Calculated properties

EAM (force field) predicts that CuNiCoMo in I4̄m2 has a lowest optical-branch frequency at the BZ center (negative for an imaginary mode) of 139.4 cm-1.

PBEsol gives the Li_Zn defect in ZnCd₂Te₃ in P3m1 (1 in every 4 substituted) a calculated largest gap near EF of 0.937 eV and a calculated occupied-unoccupied gap of 0.000 eV.

Experiment gives TaNaO3 (phase not stated) a band gap of 4.0 eV (powder, NiO-loaded photocatalyst). HSE06@PBE predicts that TaNaO₃ in R3c has a calculated electronic band gap of 4.57 eV.

MACE-MPA-0 (machine-learned potential) predicts that the Si_Tl defect in InTlLa₂Li₄ in R3̄m (1 in every 4 substituted) has an energy of substitution of 0.11 eV.

HSE06@PBE gives a 2D sheet of ZrHf₂S₆ in C2/m (2L) an EA of 4.87 eV.

As measured, SnSe (orthorhombic (GeS-type, Pnma)) has an electron affinity of 4.03 eV ((100) face, photoemission plus optical absorption). LDA gives a sheet of α-SnSe in Pnma (2 layers) an EA of 3.91 eV.

PBEsol predicts that a neutral P vacancy (next to 1 Ga and 3 In) in InGa3P3As in P3m1 (32-atom cell) (remark: doubtful: the moment doesn't fit the electron count, so bands are partly filled on this k-mesh) has a M_tot per cell of 0.665 μB and a maximum atom-resolved spin moment of 0.072 μB.

r2SCAN gives Nb substituting for Mo in MoRu in P-6m2 (1 in 18) an energy of substitution of -0.08 eV.